| crystal | symmetry | case | theory | remark | result | measured |
|---|---|---|---|---|---|---|
| lead iron tantalate (Pb2FeTaO6) | P4/mmm, no. 123 | - | LDA | not the ground state | density of states within about 0.2 eV of the Fermi level 0.312 states/eV per atom; spin polarisation near the Fermi level -48.79 %; largest spin moment on one atom 3.193 μB | Pb2FeTaO6 (alloy, R3m): ordered moment 3.08 μB (for Fe, 10 K, neutron powder diffraction) |
| Bi2Sn3P6 | R3m, no. 160 | using the Bi2Sn3As6 cell parameters | vdW-DF-cx | - | density of states within about 0.4 eV of the Fermi level 0.249 states/eV per atom | - |
| HfTiCoIn | P4mm, no. 99 | uniaxially strained by -2% along [110] | SOGGA | - | net magnetic moment 0.2 μB/atom | - |
| Ag3InSn2 | P6/mmm | - | MACE-MPA-0 (machine-learned potential) | - | shear modulus (Hill average) 9.83 GPa; Young's modulus (Hill average) 27.56 GPa; elastic constant C11 72.62 GPa; elastic constant C12 39.41 GPa; elastic constant C13 36.81 GPa; elastic constant C33 53.83 GPa | - |
| Mo2SnS3Se3 | P3m1, no. 156 | - | LAK | - | density of states within about 0.2 eV of the Fermi level 0.272 states/eV per atom | - |
| Bi4Te4SeS | P2/m | -0.75% uniaxial strain along [010] | HSE06+D3 | - | longest distance from Bi to its first shell of neighbours 3.066 Å; mean transverse strain 0.269 % | - |
| Y4RuNi3 | I4/mmm, no. 139 | I4/mmm ordering, 42% unlike pairs | HSE | doubtful: it includes the strain energy of another functional's geometry | formation energy -0.4 eV/atom | - |
| SrPb2SnTe4 | P4/mmm | +1.5% shear strain between [110] and [001] | HSE12 | - | theoretical smallest direct gap 1.197 eV | - |
| Ta2W3Mo2 | R-3m, no. 166 | - | PET-MAD-S 1.6 (machine-learned potential) | - | volume 16 Å³/atom | - |
| IrGe | F-43m, no. 216 | - | HSE12 | - | density of states within about 0.2 eV of the Fermi level 0.305 states/eV per atom; mean Fermi velocity 10.09 10⁵ m/s; shear modulus (Hill average) 13.28 GPa; Young's modulus (Hill average) 38.66 GPa; energy relative to the Pnma structure 638.0 meV/atom; Poisson's ratio (Hill average) 0.455 | - |
| silver aluminum selenide (AgAlSe2) | P-4m2, no. 115 | -3% equibiaxial strain in (001) | r²SCAN+D3(BJ) | - | volume 24 Å³/atom | unstrained AgAlSe2 (I-42d): volume 23.83 Å³/atom (diffraction) |
| Sn2Si5C | I-4 | - | PBE0 | - | theoretical smallest direct gap 1.526 eV | - |